Computed values

When Al₂CaO₆Zr (space group R32) (under an applied pressure of 1.5 GPa) is calculated with rigid-ion Morse (force field), the mean atomic volume is 9.9 Å³/atom.
We ran DFT (PBE) on ordered Sn₀.₁₂₅Si₀.₃₇₅Ge₀.₅ (space group P4̄3m) and found that its mean atomic volume is 23.9 Å³/atom.
When Al3P2As (space group C222) (+0.8% biaxial strain in the (001) plane) is calculated with GFN1-xTB (tight binding), the mean atomic volume is 21.6 Å³/atom.
When InGaAlSb3 (space group Imm2) is calculated with DFT (PBE), the mean atomic volume is 32.4 Å³/atom.
When CNTi₂ (space group P4/mmm) is calculated with PET-MAD-S 1.6 (machine-learned potential), the mean atomic volume is 9.9 Å³/atom.
When chalcopyrite As₂BeSn (uniaxial strain ε = -0.5% along [110]) is calculated with DFT (PBEsol), the mean atomic volume is 21.8 Å³/atom.
When ZrTi4N5 (space group I4/m) (+1% biaxial strain in the (001) plane) is calculated with MACE-MPA-0 (machine-learned potential), the mean atomic volume is 10.3 Å³/atom.
As measured, BBe2F2NaO3 (C2) at ambient pressure has a volume of 10.66 Å³/atom (diffraction). When BBe₂F₂NaO₃ (space group R32) (under an applied pressure of 5 GPa) is calculated with DFT (PBEsol), the mean atomic volume is 8.7 Å³/atom.
We ran DFT (PBEsol) on Al₂NP (space group P4̄m2) (under an applied pressure of 2 GPa) and found that its mean atomic volume is 14.5 Å³/atom.
When SrCaPI (space group Pmm2) is calculated with optB88-vdW, the mean atomic volume is 42.1 Å³/atom.
When In₄Li₅ (space group P3̄m1) is calculated with DFT (PBEsol), the mean atomic volume is 18.7 Å³/atom.
We ran DFT (PBEsol) on CN₄Nb₃Ta₂ (space group I4/mmm) and found that its mean atomic volume is 10.6 Å³/atom.
When Be3MnAu3Ag (space group R3) is calculated with PET-OMat-S (machine-learned potential), the mean atomic volume is 14.0 Å³/atom.
We ran PET-OMat-S (machine-learned potential) on LaPrSi₄Zn₆ (space group P6/mmm) (biaxially strained by -2.4% in the (0001) plane) and found that its mean atomic volume is 18.0 Å³/atom.
We ran PET-MAD-S 1.6 (machine-learned potential) on Mn₃Mo₃Pt₂ (space group P6̄m2) (uniaxial strain ε = +1.6% along [11̄00]) and found that its mean atomic volume is 13.9 Å³/atom.
When Sb (R-3m) is measured, the volume is 30.20 Å³/atom (diffraction). We ran DFT (PBE) on rhombohedral Sb and found that its mean atomic volume is 31.7 Å³/atom.
We ran CHGNet 0.3.0 (machine-learned potential) on CrFeLuO₄ (space group R3m) (uniaxial strain ε = +3.6% along [0001]) and found that its mean atomic volume is 12.9 Å³/atom.
When ordered In₀.₇₅Ga₀.₂₅N (space group P3m1) is calculated with vdW-DF-cx, the mean atomic volume is 14.9 Å³/atom.
We ran DFT (PBE) on SnSiO4 (space group Cmmm) (+1.6% biaxial strain in the (001) plane) and found that its mean atomic volume is 10.4 Å³/atom.
When ordered FeS₀.₅Se₀.₅ (space group P4mm) is calculated with DFT-LDA, the mean atomic volume is 16.3 Å³/atom.
We ran PBE+D3(BJ) on SSe₅Sn₃ (space group R3) (biaxially strained by -0.75% in the (0001) plane) and found that its mean atomic volume is 24.9 Å³/atom.
When Nd₄O₈PbSr (space group Amm2) is calculated with MACE-MPA-0 (machine-learned potential), the mean atomic volume is 17.2 Å³/atom.
We ran DFT-LDA on CO₂Sn₂ (space group I4̄m2) and found that its mean atomic volume is 14.1 Å³/atom.
When AlB3P4 (space group Imm2) is calculated with PBE+D3(BJ), the mean atomic volume is 16.8 Å³/atom.